LiInSeTe [I212121], -0.75% biaxial strain in the (001) plane by PBE → average electron effective mass 0.21 mₑ
CsBrF6 [R-3], -0.75% uniaxial strain along [0001] by PBEsol → a 7.983 Å, c lattice constant 7.932 Å, density 3.719 g/cc, mean nearest-neighbour distance 2.038 Å, shortest Cs–neighbor distance in the first coordination shell 3.141 Å, maximum first-shell Cs–neighbour separation r_max 3.241 Å [measured: unstrained CsBrF6 (R-3): a = 7.799, c = 7.963 Å (diffraction)]
rutile-type CaBr2 [P42/mnm], +2% uniaxial strain along [110] by MACE-MPA-0 (machine-learned potential) → atomic volume 35.1 Å³/atom [measured: unstrained CaBr2 (Pnnm): volume 32.74 Å³/atom (diffraction)]
TaPF [Cmmm] by LDA → calculated bandgap 0.00 eV
Ba3Hf2SnO9 [P4/mmm], at 4 GPa by r2SCAN → a 4.129 Å, c lattice constant 12.34 Å, density 8.146 g/cc, mean nearest-neighbour distance 2.228 Å, average nearest-neighbor distance at the 6-coordinate Hf site 2.064 Å
ordered Ge0.2Si0.8C [R3m] by GFN1-xTB (tight binding) → m_h* (harmonic average over directions) 0.915 mₑ, G_H 130.8 GPa, polycrystalline Young's modulus (Hill) 321.2 GPa, Hill-averaged Poisson ratio 0.228, Vickers hardness (empirical model) 19.75 GPa
ordered CdSe0.5Te0.5 [R-3m], +2.4% biaxial strain in the (0001) plane by PBEsol → a 4.188 Å, c lattice constant 19.91 Å, density 7.107 g/cc, mean nearest-neighbour distance 2.902 Å, shortest Te–neighbor distance in the first coordination shell 2.997 Å, maximum first-shell Te–neighbour separation r_max 2.997 Å
In2GaAlO6 [Cm], -0.5% biaxial strain in the (100) plane by PBE → maximum first-shell Ga–neighbour separation r_max 2.178 Å, ε_⊥ (normal to the (100) plane) 0.505 %